Compound	Space group	Case	Method	Remark	Mean atomic volume [A^3/atom]	measured
La2SbSe	#12	-	PET-OMat-S (machine-learned potential)	-	31.7	-
LiAlI4	#82	-1.5% (100) biaxial strain	TM	doubtful: the cell may not be fully relaxed	36.8	-
ordered Mg0.5Hg0.25Zn0.25S	#121	-	PBEsol+U	-	22.1	-
Y2In2Se5S	Cm	-	vdW-DF3-opt2	-	28.0	-
SnPbSi2O8	#65	-	PET-OMAD-S (machine-learned potential)	-	10.4	-
HfO2	#137	+2% [110] uniaxial strain	r2SCAN meta-GGA	-	11.2	unstrained HfO2 (P21/c): volume = 11.53 Å³/atom (diffraction)
Li6AsSb	P-6m2	-	r2SCAN+SOC	-	18.0	-
scheelite-type ScVO4	I41/a	-1.5% biaxial strain in the (001) plane	vdW-DF2	-	11.1	unstrained ScVO4 (I41/amd): volume = 11.72 Å³/atom (diffraction)